Calculated properties

| Compound | Space group | Case | Functional | Remark | Result | experiment |
|---|---|---|---|---|---|---|
| Ir6GeSi2 | P-62m | - | PBE | - | calculated energy band gap 0.00 eV | - |
| GaAlO3 | Cm | +4.5% uniaxial strain along [100], other dimensions held | PBE | - | calculated minimum direct band gap 2.727 eV | GaAlO3 (alloy, R-3c): band gap = 6.45 eV (film, XPS energy-loss onset) |
| orthorhombic VCa2K3O6 | Fddd | - | PBE+U | - | V/N 14.5 Å³/atom | - |
| cubic NiCoSi | F-43m | - | MACE-MPA-0 (machine-learned potential) | - | V/N 13.1 Å³/atom | - |
| rhombohedral Al2In2O3S3 | R3 | under 15 GPa pressure | PBE | - | ΔV/V0 -11.77 % | - |
| trigonal ordered In0.75Ga0.25Te0.25Se0.75 | P3m1 | under 0.5 GPa pressure | PBE+D3(BJ) | - | lowest optical-branch frequency at the BZ center (negative for an imaginary mode) 16.17 cm⁻¹ | - |
| orthorhombic H2Hg2SiO5 | Imm2 | - | HSE06@PBE | - | calculated minimum direct band gap 2.684 eV | - |
| VRuSi | F-43m | - | LDA | - | average DOS within approximately ±0.2 eV of the Fermi level 1.501 states/eV per atom; average band velocity magnitude at EF 2.291 10⁵ m/s | - |
| BiSrO2F | - | free-standing 2D crystal | PBEsol | - | electron band mass 0.20 mₑ | - |
| monoclinic Al6As2PSb3 | Cm | applied [100]–[010] shear of +0.75% | RPBE | - | calculated minimum direct band gap 0.523 eV | - |
| monoclinic FeVRb2F8 | P2/c | - | r2SCAN | - | largest single-site spin moment (m_max) 4.250 μ_B | - |
| Sr2Ca2Bi2O | Imm2 | - | r2SCAN | without LO-TO splitting | highest-frequency Γ mode without LO–TO splitting 331 cm⁻¹ | - |